First-principles data

| compound | symmetry | system | experimental value | method | remark | result |
|---|---|---|---|---|---|---|
| TlVCl6 | C2/c | (110) surface | - | r2SCAN+rVV10 | may be polar | surface energy 0.2 J/m2 |
| Ir4Si3As | Pm | - | - | DFT-r2SCAN | - | magnetic moment 0.0 μB/atom |
| KAl2GeAs | P-3m1 | - | - | r2SCAN+rVV10 | - | formation energy -0.4 eV/atom |
| Mo2NbLa2TlO12 | P-1 | - | - | DFT-r2SCAN | - | theoretical least direct gap 3.11 eV |
| Ti5HfO6 | P-62m | - | - | DFT-r2SCAN | - | resistivity at 300 K of a square wire 8 nm wide in r2SCAN 78.2 μΩ cm |
| Li2Sr2Ca2Ge2Te4Se3 | P1 | - | - | r2SCAN+rVV10 | - | formation energy -1.4 eV/atom |
| Sc2Ba4NaB8O18ICl2 | P42nm | - | - | r2SCAN, of the electrons alone, at long wavelengths | - | birefringence 0.011; refractive index 1.741 |
| Mo3Bi2Te3(401) surface | C2/m | - | - | r2SCAN+rVV10 | perhaps lowered by a distortion | surface energy 0.3 J/m2 |
| Pb2Si3O12Te2 | P213 | - | - | DFT-r2SCAN | - | formation energy -2.0 eV/atom |
| MoTiKRbN4(010) surface | Pca21 | - | - | DFT-r2SCAN | - | surface energy 1.2 J/m2 |
| AuVS2 | P63/mmc | temperature: 300 | - | Boltzmann equation in PET-OMat, on a structure that the potential relaxed and DFT didn't | without scattering by spins | mean lattice thermal conductivity at 300 K by the Boltzmann equation in a learned potential 31.78 W/(m K); lattice thermal conductivity in its best direction at 300 K by the Boltzmann equation in a learned potential 32.06 W/(m K); lattice thermal conductivity in its worst direction at 300 K by the Boltzmann equation in a learned potential 31.65 W/(m K); ratio of the best direction's lattice thermal conductivity to the worst's at 300 K by the Boltzmann equation in a learned potential 1.01; mean lattice thermal conductivity with one isotope of each element at 300 K by the Boltzmann equation in a learned potential 31.95 W/(m K); lattice thermal conductivity along a at 300 K by the Boltzmann equation in a learned potential 31.65 W/(m K) |
| wollastonite (CaSiO3) | P-1 | - | volume = 13.36 Å³/atom (diffraction) | DFT-r2SCAN | - | volume 13 Å³/atom |
| NiFe3 | P4/mmm | - | - | DFT-r2SCAN | - | magnetic moment 2.3 μB/atom |
| LiAg3Ni2O6 | C2/m | - | - | r2SCAN+U | - | theoretical band gap 0.5 eV |
| RbPt2Cd3 | Cmcm | - | - | DFT-r2SCAN | - | volume 25 Å³/atom |
| Ca3Y2Te3Se2 | R3m | - | - | r2SCAN+rVV10 | - | density 4.95 g/cm³; energy above competing phases 27 meV/atom; cohesive energy 4.78 eV/atom; states at Fermi level 0.19 per eV per atom |
| AlGa2InMg4Sr2N8 | P2/m | - | - | DFT-r2SCAN | - | volume 13 Å³/atom |
| Au3InO6 | C2/m | temperature: 900, bands: hse06, carriers: electrons, doping: 19 | - | perturbation theory (r2SCAN) | - | electronic permittivity, as AMSET was given it 6.8 |
| Sc2MgO4 | Fd-3m | - | - | DFT-r2SCAN | - | formation energy -3.6 eV/atom |
| Bi5Y6Te7 | Pmm2 | - | - | r2SCAN+rVV10, from the Fermi surface | - | mean plasma frequency 4.84 eV |
| BiRbO2 | C2/c | - | - | r2SCAN+rVV10 | - | magnetic moment 0.0 μB/atom |
| TaKSb2O6(100) surface | Pc | - | - | DFT-r2SCAN | may be polar | surface energy 0.4 J/m2 |
| Be3SiAs2Te2 | P-4m2 | temperature: 300, mass of: Be, mass: 28.1 | - | Boltzmann equation in r2SCAN, with Be's mass set to 28.1 | - | mean lattice thermal conductivity at 300 K by the Boltzmann equation in r2SCAN, with one element's mass changed 45.01 W/(m K); lattice thermal conductivity in its best direction at 300 K by the Boltzmann equation in r2SCAN, with one element's mass changed 51.21 W/(m K); lattice thermal conductivity in its worst direction at 300 K by the Boltzmann equation in r2SCAN, with one element's mass changed 32.60 W/(m K); ratio of the best direction's lattice thermal conductivity to the worst's at 300 K by the Boltzmann equation in r2SCAN, with one element's mass changed 1.57; mean lattice thermal conductivity with one isotope of each element at 300 K by the Boltzmann equation in r2SCAN, with one element's mass changed 49.28 W/(m K); mean width of the phonons, as a share of their frequency, at 300 K by the Boltzmann equation in r2SCAN, with one element's mass changed 0.32 % |
| Sn2Na2Br3Cl3(01-12) surface | R3 | - | - | r2SCAN+rVV10 | - | surface energy 0.2 J/m2 |